* Ni3TeO6 (space group R3, #146), spin polarisation off: DFT-r2SCAN volume per atom 10.2 Å3/atom [experimental value: Ni3TeO6 (R3): volume = 10.37 Å³/atom (292 K, diffraction)]
* NiS (space group Fm-3m, #225), under uniaxial strain of +4.5% in the [111] direction: PET-OMat-S (machine-learned potential) volume per atom 13.3 Å3/atom [experimental value: unstrained NiS (R3m): volume = 13.96 Å³/atom (diffraction)]
* hcp Cu (space group P6_3/mmc, #194), biaxial ε_∥ = +2.4%, (11-20) plane: WC volume per atom 11.8 Å3/atom [experimental value: unstrained Cu (Fm-3m): volume = 11.81 Å³/atom (diffraction)]
* Lu2FeAl3 (space group R-3m, #166): r2SCAN+rVV10 volume per atom 18.2 Å3/atom
* Ag5CuSn2 (space group Pmm2, #25), under uniaxial strain of -0.5% in the [010] direction: DFT-r2SCAN volume per atom 18.1 Å3/atom
* Mg3GaN (space group Pm-3m, #221): DFT-PBE volume per atom 16.2 Å3/atom
* HfMn2 (space group P63/mmc), -1% biaxial strain in the (11-20) plane: DFT (LDA) volume per atom 13.0 Å3/atom [experimental value: unstrained HfMn2 (P63/mmc): volume = 14.79 Å³/atom (diffraction)]
* AgSb2AlS5 (space group P3m1, #156): r2SCAN+rVV10 volume per atom 20.8 Å3/atom
* HfSi2O6 (space group C222): MACE-MPA-0 (machine-learned potential) volume per atom 17.1 Å3/atom
* Co4NiAl5 (space group P4/m), -2.4% biaxial strain in the (001) plane: MEAM (force field) volume per atom 11.5 Å3/atom
* MgLa2WO6 (space group R-3): DFT-PBE volume per atom 12.7 Å3/atom
* YLuSi2O7 (space group C2/m, #12): MACE-MPA-0 (machine-learned potential) volume per atom 13.1 Å3/atom
* ZrS2 (space group P42/nmc): PET-MAD-S 1.6 (machine-learned potential) volume per atom 21.1 Å3/atom
* HfNF (space group F-43m, #216), under uniaxial strain of -1.2% in the [111] direction: DFT (LDA) volume per atom 10.8 Å3/atom
* GeSb2Te4 (space group I-4m2, #119): PW91 volume per atom 32.7 Å3/atom
* Mn4Ni3Pd (space group Im-3m, #229): DFT (LDA) volume per atom 11.7 Å3/atom